First-principles data

compound & symmetry & case & method & remark & result & experiment \\
\hline
monoclinic ScInN₂ & C2/m & uniaxially strained by -1.2% along [001] & DFT (PBEsol) & - & calculated band gap Eg 1.38 eV & - \\
D019 Fe₃Sn & - & uniaxially strained by -1% along [11̄00] & r2SCAN meta-GGA & - & atomic volume 14.1 Å³/atom & unstrained Fe3Sn (P63/mmc): volume = 13.98 Å³/atom (diffraction) \\
tetragonal CaTi₂Ir₂ & I4/mmm & - & HSE06 hybrid DFT & - & bulk modulus K 140 GPa & - \\
Ti4GaSi & I422 & - & DFT (PBEsol) & without LO-TO splitting & ω_max(Γ) 403 1/cm & - \\
tetragonal NbTiC & P4/nmm & - & WC & - & mean density of states in a window of roughly ±0.2 eV centred on EF 0.722 states/eV per atom & - \\
CsKPdC2 & P3m1 & - & DFT (PBEsol) & - & atomic volume 26.2 Å³/atom & - \\
monoclinic BaC₂N₂Se₂ & C2/c & - & DFT (PBEsol) & - & Hill-averaged shear modulus GH 8.86 GPa; VRH Young's modulus 22.99 GPa; Poisson's ratio (Voigt–Reuss–Hill average) 0.297; polycrystalline longitudinal sound velocity 2.900 km/s; S-wave velocity of the polycrystalline material 1.559 km/s & - \\
Na2AcLaSe4 & P2/m & on the lattice of Na2AcYSe4 & HSE06 hybrid DFT & - & calculated band gap Eg 2.85 eV & - \\